According to WC, layered lithium niobite (biaxial ε_∥ = +1%, (0001) plane) (remark: without LO-TO splitting) has a top optical phonon of 688 cm-1.

At the PET-MAD-S 1.6 (machine-learned potential) level, Na5LiS6 (Amm2) (remark: without LO-TO splitting) shows a top optical phonon of 488 cm-1.

At the DFT (r2SCAN) level, BaAg2ZrTe4 (Cmm2) (remark: without LO-TO splitting) shows a top optical phonon of 238 cm-1.

According to vdW-DF-cx, Ca2O (R-3m) (on the lattice of Ca2N) (remark: without LO-TO splitting) has a top optical phonon of 246 cm-1.

According to PET-OMAD-S (machine-learned potential), rock-salt tin monosulfide (Fm-3m) (remark: without LO-TO splitting) has a top optical phonon of 45 cm-1.

At the DFT-PBEsol level, Cu2SnGeO6 (R3) (remark: without LO-TO splitting) shows a top optical phonon of 655 cm-1.

At the PET-OMAD-S (machine-learned potential) level, Nb3WMo3 (R3m) (remark: without LO-TO splitting) shows a top optical phonon of 233 cm-1.

At the RPBE level, MnRhNiGe (F-43m) (remark: without LO-TO splitting) shows a top optical phonon of 227 cm-1.

According to PBE+D3(BJ), CdI2-type platinum diselenide (remark: without LO-TO splitting) has a top optical phonon of 216 cm-1.

According to DFT-PBEsol, In2GaAs3 (Imm2) (remark: without LO-TO splitting) has a top optical phonon of 248 cm-1.

According to DFT (LDA), Sn2GeSi (P3m1) (-0.75% biaxial strain in the (0001) plane) (remark: without LO-TO splitting) has a top optical phonon of 351 cm-1.

At the PET-MAD-S 1.6 (machine-learned potential) level, Rb2Na2Se3S3 (Cm) (remark: without LO-TO splitting) shows a top optical phonon of 430 cm-1.

According to GFN1-xTB (tight binding), ZrSi4C5 (P3m1) (remark: without LO-TO splitting) has a top optical phonon of 829 cm-1.

At the PET-OMat-S (machine-learned potential) level, fluorite-type CoSi2 (Fm-3m) (-4.5% biaxial strain in the (001) plane) (remark: without LO-TO splitting) shows a top optical phonon of 370 cm-1.

According to DFT-PBEsol, InAlO3 (Cm) (remark: without LO-TO splitting) has a top optical phonon of 761 cm-1.

According to PET-MAD-S 1.6 (machine-learned potential), Si5C3 (P-43m) (remark: without LO-TO splitting) has a top optical phonon of 709 cm-1.

At the DFT (r2SCAN) level, AuCu3-type YSn3 (remark: without LO-TO splitting) shows a top optical phonon of 146 cm-1.

At the DFT-PBE level, NiAl (R-3m) (remark: without LO-TO splitting) shows a top optical phonon of 341 cm-1.

According to DFT-PBE, aluminum arsenate (I-4) (remark: without LO-TO splitting) has a top optical phonon of 933 cm-1.

According to PET-OMat-S (machine-learned potential), Li2TaSbO6 (P4/m) (remark: without LO-TO splitting) has a top optical phonon of 842 cm-1.

According to MACE-MPA-0 (machine-learned potential), Li4CaZnSn2 (R-3m) (remark: without LO-TO splitting) has a top optical phonon of 337 cm-1.

At the DFT-PBEsol level, Zr2N2O (I4/mmm) (at 3 GPa) (remark: without LO-TO splitting) shows a top optical phonon of 782 cm-1.

According to DFT-PBEsol, TiAl (P-6m2) (-2% biaxial strain in the (0001) plane) (remark: without LO-TO splitting) has a top optical phonon of 344 cm-1.

According to DFT-PBEsol, RbO (P-62m) (at the lattice parameters of KO) (remark: without LO-TO splitting) has a top optical phonon of 938 cm-1. Measurements on unstrained RbO (Immm) find a highest zone-centre phonon of 782 cm⁻¹ (powder, Raman).

According to AIREBO (force field), C (Fd-3m) (+1% biaxial strain in the (111) plane) (remark: without LO-TO splitting) has a top optical phonon of 1610 cm-1. When unstrained C (diamond, Fd-3m) is measured, the highest zone-centre phonon is 1332 cm⁻¹ (single crystal, T2g, Raman).

At the AM05 level, copper(I) bromide (P63mc) (at the lattice parameters of CuCl) (remark: without LO-TO splitting) shows a top optical phonon of 250 cm-1. Experiment gives unstrained CuBr (F-43m) a highest zone-centre phonon of 138 cm⁻¹ (single crystal, 80 K, Raman).

According to DFT-PBEsol, CsCl-type ScAl (biaxial ε_∥ = -0.5%, (001) plane) (remark: without LO-TO splitting) has a top optical phonon of 292 cm-1.

At the DFT-PBEsol level, ordered KCl0.75Br0.25 (R-3m) (biaxial ε_∥ = +1%, (0001) plane) (remark: without LO-TO splitting) shows a top optical phonon of 184 cm-1.

At the DFT-PBE level, 2H-copper indium oxide (shear strain of +1.2% between the [11-20] and [0001] directions) (remark: without LO-TO splitting) shows a top optical phonon of 676 cm-1. Measurements on unstrained CuInO2 (3-layer polytype, R-3m) find a highest zone-centre phonon of 678 cm⁻¹ (powder, Raman).

At the DFT (LDA) level, hexagonal close-packed zirconium (remark: without LO-TO splitting) shows a top optical phonon of 169 cm-1.

According to PET-MAD-S 1.6 (machine-learned potential), cubic perovskite rubidium zinc fluoride (remark: without LO-TO splitting) has a top optical phonon of 376 cm-1.

At the PBE+D3(BJ) level, wurtzite cadmium selenide (remark: without LO-TO splitting) shows a top optical phonon of 186 cm-1.